Computed values

- SbInP2 (Cm, monoclinic): DFT-PBEsol volume 23.6 A^3/atom
- metacinnabar (HgS): DFT-PBE volume 27.0 A^3/atom; vs experiment: volume = 25.05 Å³/atom (diffraction)
- stannite Cu2HgSiTe4 (I-42m, tetragonal), +0.75% [110] uniaxial strain: DFT-r2SCAN volume 28.1 A^3/atom
- Ti2Sn3O10 (Cmmm, orthorhombic): CHGNet 0.3.0 (machine-learned potential) volume 11.8 A^3/atom
- In5AlN6 (Cm, monoclinic): DFT (LDA) volume 14.4 A^3/atom
- WMo3S8 (P-6m2), -1% biaxial strain in the (0001) plane: PET-OMat-S+D3(BJ) (machine-learned potential) volume 17.2 A^3/atom
- ordered W0.5Mo0.5S2 (P-6m2, hexagonal): PBE+rVV10L volume 18.3 A^3/atom
- Fe2CoPd (P4/mmm, tetragonal): EAM (force field) volume 12.4 A^3/atom
- antifluorite Li2Te, under 2 GPa pressure: DFT-PBEsol volume 20.9 A^3/atom; vs experiment: Li2Te (Fm-3m) at ambient pressure: volume = 22.93 Å³/atom (diffraction)
- ordered NaTa0.5Nb0.5O3 (R-3, rhombohedral), -3% [0001] uniaxial strain: PET-MAD-S 1.6 (machine-learned potential) volume 11.6 A^3/atom
- Sn2AlTaO6 (P4/mmm): MACE-MPA-0 (machine-learned potential) volume 12.4 A^3/atom
- ordered Mg0.5Zn0.5O (P3m1, trigonal), P3m1 ordering, 38% unlike pairs: DFT (LDA) volume 11.6 A^3/atom
- ordered Sn0.5Ge0.25Si0.25O2 (Pm, monoclinic): rigid-ion Morse (force field) volume 10.4 A^3/atom
- MoSiC2 (P3m1): DFT-PBEsol volume 11.4 A^3/atom
- W2MoSi6 (C222, orthorhombic), (001)-plane biaxial strain: +1%: DFT-PBE volume 13.8 A^3/atom
- SrTiO3 (P4mm, tetragonal): DFT-PBE volume 12.3 A^3/atom; vs experiment: SrTiO3 (Pm-3m): volume = 11.91 Å³/atom (diffraction)
- PbSnSSe (R3m, rhombohedral), (0001)-plane biaxial strain: +1%: DFT-PBEsol volume 26.1 A^3/atom
- ordered AlP0.5Sb0.5 (R3m, rhombohedral): DFT-PBEsol volume 24.6 A^3/atom
- SnPbSi2O8 (Pmmm, orthorhombic): MACE-MPA-0 (machine-learned potential) volume 10.7 A^3/atom
- ordered InAs0.5Sb0.5 (P-4m2, tetragonal), under 4.5 GPa pressure: DFT-PBE volume 30.2 A^3/atom
- Ca3P2 (P-3m1, trigonal), -2% [11-20] uniaxial strain: PET-OMat-S (machine-learned potential) volume 26.6 A^3/atom
- Na5CoSO2 (P4/mmm): DFT-PBE volume 19.1 A^3/atom; vs experiment: volume = 18.92 Å³/atom (diffraction)
- hollandite KRu4O8, +0.5% [001] uniaxial strain: PET-OMat-S (machine-learned potential) volume 12.2 A^3/atom; vs experiment: unstrained KRu4O8 (I4/m): volume = 11.72 Å³/atom (diffraction)
- ordered AlP0.5As0.5 (P3m1, trigonal): DFT-PBEsol volume 21.7 A^3/atom
- ordered InP0.25As0.25Sb0.5 (Cm, monoclinic), (001)-plane biaxial strain: +2%: MACE-MPA-0 (machine-learned potential) volume 32.6 A^3/atom
- Cs2AgBiCl6 double perovskite (Fm-3m): DFT-PBEsol volume 30.4 A^3/atom; vs experiment: volume = 31.43 Å³/atom (293 K, diffraction)
- MgPbO2 (P4/nmm), +1.6% uniaxial strain along [001]: PET-OMAD-S (machine-learned potential) volume 18.1 A^3/atom
- BaRh2P2 (I4/mmm, tetragonal): MS2 volume 19.5 A^3/atom
- ordered HgS0.5Se0.5 (P3m1, trigonal): PET-OMat-S (machine-learned potential) volume 28.9 A^3/atom
- AgSbSe2 (P3m1, trigonal), under 6 GPa pressure: DFT-r2SCAN volume 26.7 A^3/atom
- Mn7Co (Im-3m, cubic): DFT (LDA) (remark: doubtful) volume 10.1 A^3/atom
- AuIn4 (C2/m), +1% biaxial strain in the (100) plane: DFT-PBEsol volume 24.0 A^3/atom